Calculated properties

Mn3Si (R-3m) by DFT-HSE06 => calculated Eg 0.0 eV [measured: Mn3Si (Fm-3m): band gap 0 eV (a metal, no gap)]
CaPd2Sn (P63/mmc, #194) by DFT-r2SCAN => a 4.566 Å, length of lattice vector c 9.208 Å
CsKPdH2(110) slab (I4mm, #107), 12.0 Å thin film by TPSS => CBM depth below vacuum 1.4 eV
MnSnSb2O8(010) slab (Cmmm, #65), 3.4 Å thin film by DFT-HSE06 (remark: not the ground state) => maximum site-projected spin moment 3.404 Bohr magnetons
SnC7 (P-43m, #215) by vdW-DF-cx => cell volume per atom 8 Å³/atom
Ca3Pd2Ag(110) slab (P4/mmm, #123), 7.5 Å thin film by DFT-HSE06 (remark: doubtful) => electronic DOS in a window of about ±0.2 eV centered on the Fermi energy 0.309 states/eV per atom
Zr3IrGa5(10-10) slab (P-62m, #189), 23.0 Å thin film by BEEF-vdW => electronic DOS in a window of about ±0.2 eV centered on the Fermi energy 0.390 states/eV per atom
2H-MoSSe (P63mc) by DFT (LDA) (remark: doubtful: it includes the strain energy of another functional's geometry) => ΔEf -0.9 eV per atom
Nb3CrFe8 (Cm), Co substituting for Fe (site 1 of 4), 1 in 24 by DFT-PBEsol (remark: doubtful) => a 8.121 Å, b lattice parameter 4.689 Å, length of lattice vector c 8.129 Å, average distance from the dopant site to its 6 nearest neighbors 2.339 Å, relative variation of the volume per atom 0.142 %
ZrTe (P-6m2, #187), Hf substitutional on Zr (HfZr), 1 out of 18 by SG4 (remark: doubtful: it includes the strain energy of another functional's geometry) => ΔE_sub 0.5 eV
ZrS2 (C2/m, #12), Se substitutional on S (SeS) (site 2 of 3), with 8.33% selenium by DFT-HSE06 => calculated largest energy gap near the Fermi level 1.710 eV, calculated occupied-unoccupied gap 1.710 eV [measured: undoped ZrS2 (phase not stated): band gap 1.68 eV (indirect)]
zincblende CdSe (F-43m, #216) by DFT-PBEsol => hole conductivity effective mass (directional harmonic mean) 0.132 m_e [measured: CdSe (P63mc): hole mass 0.6 m_e]
Zr2S3Te (C2/m), As substituting for S (site 2 of 3), 1 in 18 by rVV10 => electronic DOS in a window of about ±0.4 eV centered on the Fermi energy 0.170 states/eV per atom
Cu4ZnHgGe2Se6Te2 (Amm2, #38) by PET-OMat-S (machine-learned potential) => cell volume per atom 25 Å³/atom
Pt3Au2, (0001) film, about 12 Å thick ({111} on the underlying cubic axes), with Cu for the outermost Pt by DFT (LDA) => electronic DOS in a window of about ±0.2 eV centered on the Fermi energy 0.364 states/eV per atom
Be2ZnSe3 (Cc), S substituting for Se (site 1 of 3), 1 in 18 by DFT-HSE06 (remark: doubtful: it includes the strain energy of another functional's geometry) => ΔE_sub -0.3 eV